With MACE-MPA-0 (machine-learned potential), we obtain for PdSeS in P213 a Voigt–Reuss–Hill shear modulus of 22.36 GPa, a Hill Young's modulus E_H of 60.49 GPa, a maximum phonon frequency at Γ (simulation cell) of 280.4 cm^-1, an isotropic Poisson ratio (VRH) of 0.353, an aggregate compressional wave velocity V_P of 3.941 km s⁻¹ and an isotropic aggregate V_S of 1.879 km s⁻¹. Calculations on a (101)-oriented ZnAg2La3 surface in P4/mmm (10.6 Å slab) with r2SCAN yield a γ_surf of 1.06 J/m2. With MACE-MPA-0 (machine-learned potential), we obtain for a (010)-oriented InTi5 surface in Amm2 (7.3 Å slab) a γ_surf of 1.58 J/m2. Calculations on Zn3AuPd5Mg3 in Imm2 with AM05 (remark: doubtful: it includes the strain energy of another functional's geometry) yield an E_mix (ref. MgPd2Zn and MgAu2Zn, both I4/mmm) of 2.140 meV atom⁻¹. With HSE06, we obtain for a substitutional Sn impurity at the Mg site (next to 2 Cu, 2 La and 8 Mg) in CuLaMg4 in P-62m (1 of 24 replaced) a density of states within about 0.4 eV of the Fermi energy of 0.444 states/eV per atom. Calculations on a (100)-oriented V8N surface in P42/mnm (17.2 Å slab) with HSE06 yield a computed bandgap energy of 0.00 eV. As measured, undoped InGaZnO4 (R-3m) has a band gap of 3.27 eV (powder, optical gap). With HSE06, we obtain for a substitutional Au impurity at the Zn site in InGaZnO4 (indium gallium zinc oxide) in R3m (1 of 4 replaced) a computed maximum gap around the Fermi energy of 1.533 eV, a computed occupied-unoccupied gap of 1.533 eV, a total spin magnetic moment of the cell of 1 Bohr magnetons and a maximum atom-resolved spin moment of 0.532 Bohr magnetons. With r2SCAN, we obtain for a neutral missing Be atom (site 2 of 2) in ZnBeSe2 in Cm (32-atom simulation cell) an average outward relaxation of the first-neighbor shell around the defect of 0.028 Å and a maximum host-atom displacement Δr_max of 0.086 Å. Calculations on a substitutional Ni impurity at the Se site (3-fold site) in Bi2Se3O10 in C2/c (1 of 6 replaced) with HSE06 (remark: doubtful: it includes the strain energy of another functional's geometry) yield a substitution energy E_sub of 2.66 eV. With LDA, we obtain for a (100)-oriented ScAsS surface in P4/nmm (7.3 Å slab) an ionization energy of 5.18 eV. With vdW-DF3-opt1, we obtain for Ga substituting for Zn (site 1 of 2) in Ag6Zn6Sn in C2/m (1 in 12) a density of states within about 0.4 eV of the Fermi energy of 0.260 states/eV per atom. Calculations on Cs4Co2Se3SF2 in Cm with PBEsol yield an E_form of -1.24 eV/atom. With PBEsol, we obtain for Fe substituting for Mn in MnIr3 in I4/mmm (1 in 8) a substitution energy E_sub of 0.41 eV. With r2SCAN, we obtain for a (100)-oriented In5AsSb4 surface in I-4 (5.1 Å slab) a computed bandgap energy of 0.32 eV. With r2SCAN, we obtain for PtLa3Si3 in P-1 an a of 4.416 Å, a b-axis length of 6.094 Å and a c lattice constant of 13.59 Å. With r2SCAN, we obtain for a (11-20)-oriented ZnHgCdTe3 surface in P3m1 (9.0 Å slab) a computed minimum direct energy gap of 1.528 eV. Calculations on Sr2SCl2 in C2/m with r2SCAN+D3(BJ) yield a crystal density of 3.111 g/cm3, a ⟨d_NN⟩ of 2.908 Å and a mean interatomic distance between strontium and its 6 nearest neighbouring atoms of 2.955 Å. With r2SCAN, we obtain for a (001)-oriented AgRu5Y6 surface in Immm (14.3 Å slab) a workfunction of 3.64 eV. Calculations on MgIrGe in P-62m with PBEsol yield a density of states within about 0.4 eV of the Fermi energy of 0.334 states/eV per atom. Calculations on SnZrBr6 in C2/m with rVV10 yield a K_0 of 21 GPa. Calculations on an atomically thin sheet of MgMoO4 (magnesium molybdate) in C2/c (layer number N = 1) with r2SCAN+D3(BJ)-ATM yield a cleaving energy of 0.34 J/m2. With PBEsol, we obtain for BiSn2Au3 in P21/m a separation of the closest pair of atoms of 2.787 Å. With HSE06, we obtain for a (0001)-oriented Ga4Ir2Sc surface in R-3m (6.9 Å slab) (remark: doubtful: it includes the strain energy of another functional's geometry) a γ_surf of 1.48 J/m2. With SOGGA, we obtain for Cu substituting for Si in thortveitite (Sc2Si2O7) in C2/m (16.7% Cu) a total spin magnetic moment of the cell of 3 Bohr magnetons and a maximum atom-resolved spin moment of 1.039 Bohr magnetons. Calculations on a (110)-oriented Ru5NbTi4 surface in P4/mmm (4.3 Å slab) with BLYP (remark: doubtful: it includes the strain energy of another functional's geometry) yield a γ_surf of 1.79 J/m2. Calculations on a (110)-oriented FeYF6 surface in Fm-3m (8.7 Å slab) with PBEsol yield a maximum atom-resolved spin moment of 3.828 Bohr magnetons. Experimentally, Al2GaN3 (alloy, P63mc) has a band gap of 4.87 eV (film, optical transmittance and reflectance). With GW (G₀W₀@PBE), we obtain for Al2GaN3 in Immm a computed bandgap energy of 4.15 eV. With SevenNet-l3i5 (machine-learned potential), we obtain for BaMo2F8 in Immm (remark: not the ground state) a Voigt–Reuss–Hill shear modulus of 18.27 GPa, a Hill Young's modulus E_H of 47.67 GPa, an isotropic Poisson ratio (VRH) of 0.305, an aggregate compressional wave velocity V_P of 3.799 km s⁻¹, an isotropic aggregate V_S of 2.014 km s⁻¹ and an elastic-constant Debye temperature T_D of 265.2 K. With r2SCAN, we obtain for In2B4SbAs5 in Cm a density of states within about 0.4 eV of the Fermi energy of 0.244 states/eV per atom. Calculations on a substitutional Sn impurity at the Sb site (next to 3 Hf and 2 Mo) in MoHfSb4 in Cm (1 of 32 replaced) with PET-MAD-S 1.6 (machine-learned potential) yield a substitution energy E_sub of 0.63 eV. With LDA, we obtain for a (110)-oriented MoTa2 surface in I4/mmm (11.3 Å slab) a density of states within about 0.2 eV of the Fermi energy of 0.894 states/eV per atom. Calculations on a substitutional Zr impurity at the U site in hexagonal diuranium trinitride (1 of 12 replaced) with PBEsol+SOC yield a density of states within about 0.4 eV of the Fermi energy of 1.209 states/eV per atom, a total spin magnetic moment of the cell of 12.64 Bohr magnetons, a maximum atom-resolved spin moment of 1.189 Bohr magnetons and a maximum absolute m_orb over all atomic sites of 1.258 Bohr magnetons.